| Compound | Symmetry | Functional | Volume [Å³ per atom] | experiment |
|---|---|---|---|---|
| AuCaGe | Pnma | r²SCAN | 21 | - |
| K2P | R-3m | r2SCAN+rVV10 | 30 | - |
| Ac3CoO6 | Cmc21 | r2SCAN+U | 17 | - |
| Zr2CoP | P21/m | r2SCAN+rVV10 | 17 | - |
| BiCs2Sb2 | Fmmm | r2SCAN+rVV10 | 48 | - |
| O3SrTi | R-3 | r²SCAN | 13 | O3SrTi (Pm-3m): volume = 11.91 Å³/atom (diffraction) |
| HgN16Ti8Zn7 | P1 | r2SCANh | 12 | - |
| Ca2P3Pd6 | P-62m | r²SCAN | 17 | - |